According to DFT (LDA), monoclinic intermetallic CrMoIr2 (P2/m) (cell parameters taken from CrFeIr2) has a density of states within about 0.2 eV of the Fermi level of 0.700 states/eV per atom.
At the mBEEF level, hexagonal intermetallic Fe3Sn (P63/mmc) shows a density of states within about 0.2 eV of the Fermi level of 0.550 states/eV per atom, a spin polarisation near the Fermi level of -27.14 % and a largest spin moment on one atom of 2.546 μB. When Fe3Sn (P63/mmc) is measured, the ordered moment is 2.2 μB (for Fe, saturation magnetisation).
According to mTASK, Ba2In5Al3 (P-4m2) (remark: doubtful) has a density of states within about 0.2 eV of the Fermi level of 0.234 states/eV per atom.
At the hybrid DFT (HSE06) level, hexagonal intermetallic VZnGa (P63/mmc) shows a density of states within about 0.2 eV of the Fermi level of 0.409 states/eV per atom, a spin polarisation near the Fermi level of -27.91 % and a largest spin moment on one atom of 2.409 μB.